formula  space group  case  observed  method  remark  volume [Å³/atom]
Ge2Si  P3m1  -  -  PBEsol  -  21.9
GaAs  R-3m  -  GaAs (F-43m): volume = 22.59 Å³/atom (diffraction)  PET-OMat-S (machine-learned potential)  -  24.3
2H-AlN  -  -  volume = 10.43 Å³/atom (diffraction)  PBEsol  -  10.5
spinel MgGa2O4  -  (001) in-plane biaxial strain of +1.5%  -  PET-MAD-S 1.6+D3(BJ) (machine-learned potential)  -  10.4
InGaAl2O6  R3  -1.2% biaxial strain in the (0001) plane  -  PBEsol  -  9.6
PtCuAl3  I4mm  -  -  PBE  -  14.7
MgBr2  R-3m  -  -  revPBE+D3  -  26.9
2H-CuGaO2  P63/mmc  (0001) in-plane biaxial strain of -1%  unstrained CuGaO2 (R-3m): volume = 11.32 Å³/atom (diffraction)  PBE  -  11.3
TiSO5  Pnma  (100) in-plane biaxial strain of -0.8%  unstrained TiSO5 (Pnma): volume = 12.95 Å³/atom (298 K, diffraction)  PBE  -  14.0
GeSiO4  Cc  +1.6% biaxial strain in the (001) plane  -  rigid-ion Morse (force field)  doubtful  17.9
MoTiN2  R-3m  -  -  PET-OMat-S (machine-learned potential)  -  9.8
Sr2CaWO6  Fm-3m  at 4 GPa  Sr2CaWO6 (P21/c) at ambient pressure: volume = 13.84 Å³/atom (293 K, diffraction)  vdW-DF-cx  -  13.6
ZnSiN2  R3m  -  -  PBE  -  10.8
Au3In4Sn2  P3m1  -  -  TPSS  -  24.5
K2TeBrF6  Fm-3m  4 GPa  -  PBEsol  -  20.1
CrWN2  Pmm2  -  -  PET-OMAD-S (machine-learned potential)  -  9.0